With DFT-r2SCAN, we obtain for monoclinic Br4I2Rb2S [C2/m, #12] a volume of 35.2 Å³ per atom.
Calculations on O1-nickel dioxide (+0.8% uniaxial strain along [1-100]) with vdW-DF2 (remark: doubtful: it relaxed to a cell whose proportions differ from the given one's by over 8%) yield a volume of 10.7 Å³ per atom.
Calculations on tetragonal MoPd4 [I4/m, #87] (+3% biaxial strain in the (001) plane) with DFT-HSE06 yield a volume of 15.0 Å³ per atom.
With WC, we obtain for PtCuSb2 [P-3m1] a volume of 20.2 Å³ per atom.
Calculations on trigonal GaMg2Pd3 [P-3m1, #164] with DFT-r2SCAN yield a volume of 15.1 Å³ per atom.
With DFT-PBEsol, we obtain for orthorhombic Mg3Se2Te3Zn2 [Imm2, #44] a volume of 28.4 Å³ per atom.
With DFT-PBEsol, we obtain for CdN6 [C2] a volume of 14.6 Å³ per atom.
With PET-OMat-S (machine-learned potential), we obtain for orthorhombic Hf2Sn [Cmmm, #65] (+2% biaxial strain in the (100) plane) a volume of 22.1 Å³ per atom.
Calculations on tetragonal NiPdSi [P4/nmm, #129] with r2SCAN+rVV10 yield a volume of 12.5 Å³ per atom.
Calculations on trigonal Ge2SSe2Te [P3m1, #156] with r2SCAN+rVV10 yield a volume of 23.4 Å³ per atom.
With DFT-PBEsol, we obtain for tetragonal lead metatantalate [P4/mmm, #123] a volume of 13.8 Å³ per atom.
Calculations on orthorhombic BaGe2Mg2 [Fmmm, #69] with HISS yield a volume of 24.5 Å³ per atom. When BaGe2Mg2 (I4/mmm) is measured, the volume is 24.71 Å³/atom (diffraction).
With r2SCAN+D4, we obtain for monoclinic AgBiO2 [C2/m, #12] a volume of 18.1 Å³ per atom.
Calculations on trigonal Al5As3InSb3 [P3m1, #156] (-0.5% biaxial strain in the (11-20) plane) with PET-OMAD-S (machine-learned potential) yield a volume of 26.7 Å³ per atom.
With LAK, we obtain for orthorhombic AlCuPt2 [Pmmm, #47] a volume of 14.2 Å³ per atom.
With mBEEF, we obtain for TaNi2 [Fd-3m] a volume of 12.3 Å³ per atom. When TaNi2 (I4/mmm) is measured, the volume is 13.11 Å³/atom (diffraction).